Calculated properties

According to HSE06+D3(BJ), orthorhombic ordered CuSn0.5Si0.5O3 (Pmm2) (remark: not the ground state) has a volume per atom of 11.7 Å^3/atom.
At the PBEsol level, monoclinic RbO3Cl (P2_1/m) shows a θD from the mean sound velocity of 195.2 K.
At the PBEsol level, wurtzite zinc(II) sulfide (+0.75% uniaxial strain along [1-100]) (remark: without LO-TO splitting) shows a highest-frequency Γ mode without LO–TO splitting of 336 1/cm. In experiments on unstrained ZnS (F-43m), the highest zone-centre phonon is 278 cm⁻¹ (at 16 K, by Raman scattering).
According to PBEsol, monoclinic ordered Ga0.5Al0.25In0.25As0.75Sb0.25 (Cm) (+1% biaxial strain in the (100) plane) has a wavenumber of the lowest-lying optical phonon at the Brillouin zone centre (negative if imaginary) of 60.29 1/cm.
According to PBEsol, cubic Cs2SrZnBr6 (Fm-3m) has a Poisson's ratio (Voigt–Reuss–Hill average) of 0.319, a longitudinal sound speed in the polycrystalline material of 2.997 km/s, a polycrystalline shear wave velocity of 1.546 km/s and a θD from the mean sound velocity of 158.9 K.
According to PBEsol, tetragonal Cs2NaSbSe4 (I-42m) has a K0 of 15 GPa.
According to optB86b-vdW, zinc blende beryllium monosulfide has a volume per atom of 14.4 Å^3/atom.
According to r2SCAN+rVV10, monoclinic Sn2PtS3Se3 (Cm) (+2% biaxial strain in the (001) plane) has a volume per atom of 23.5 Å^3/atom.
At the r2SCAN level, hexagonal Sc4B2SbTe (P-6m2) shows a heat of formation of -0.62 eV atom⁻¹.
At the r2SCAN level, Nb2Ta (C2/m) (+1.5% uniaxial strain along [100]) shows a longest Ta bond length in the first coordination shell of 2.896 Å.
At the HISS level, paratellurite (tellurium(IV) oxide) (-3% biaxial strain in the (110) plane) shows a calculated Eg of 4.59 eV. Experimentally, unstrained TeO2 (P41212) has a band gap of 3.58 eV (powder, 295 K, diffuse reflectance).
According to r2SCAN, CaS2 (C2/c) has a static k value of 10.9.
At the HSE06 level, Cd3Zn2Se2Te3 (R3m) (remark: without LO-TO splitting) shows a highest-frequency Γ mode without LO–TO splitting of 217 1/cm.
At the TASK level, orthorhombic ordered SrS0.25Se0.75 (Pmmm) (remark: doubtful) shows an average electron effective mass of 0.41 m_e.
At the PBEsol+DMFT level, rhombohedral ordered TiPtGe0.5Si0.5 (R3m) (-1% biaxial strain in the (0001) plane) shows a largest long-lived d-shell local moment in the paramagnetic state of 0.020 μ_B and a maximum instantaneous local moment of a d shell of 1.577 μ_B.
According to PET-OMat-S (machine-learned potential), Mg2SnTe3 (P-3m1) has a wavenumber of the lowest-lying optical phonon at the Brillouin zone centre (negative if imaginary) of 47.98 1/cm.
According to r2SCAN, rhombohedral In5Ga2P5As2 (R3m) (at 3 GPa) has a wavenumber of the lowest-lying optical phonon at the Brillouin zone centre (negative if imaginary) of 30.17 1/cm.
At the AM05 level, C49 hafnium disilicide (Cmcm) (at 8 GPa) shows an electronic density of states near the Fermi level (within about 0.2 eV) of 0.201 states/eV per atom.
According to MACE-MPA-0 (machine-learned potential), HfZr2Ru3 (P4/mmm) has a heat of formation of -0.70 eV atom⁻¹.
According to r2SCAN+SOC, Mg6Ti2NbPb3 (C2/m) has an electronic density of states near the Fermi level (within about 0.4 eV) of 0.606 states/eV per atom and a Mg2TiPb–Mg2NbPb mixing energy (P4/mmm endmembers as reference) of -0.817 meV per atom.
According to HSE06, tetragonal ZrAuGa2 (P4/mmm) has a second-order elastic constant C13 of 85.27 GPa, a second-order elastic constant C33 of 189.2 GPa, a second-order elastic constant C44 of 60.88 GPa, a Poisson's ratio (Voigt–Reuss–Hill average) of 0.306, a longitudinal sound speed in the polycrystalline material of 4.411 km/s and a polycrystalline shear wave velocity of 2.334 km/s.
According to LDA, cubic MgTiAuLi (F-43m) has an average electron effective mass of 0.99 m_e.
At the r2SCAN+rVV10 level, monoclinic ZrV2S2Se4 (C2) shows a wavenumber of the lowest-lying optical phonon at the Brillouin zone centre (negative if imaginary) of 86.88 1/cm.
According to r2SCAN+rVV10, α-zirconium monosilicide has a heat of formation of -1.01 eV atom⁻¹. As measured, ZrSi (Pnma) has a formation enthalpy of -37 kcal/mol (FeB type, 298 K).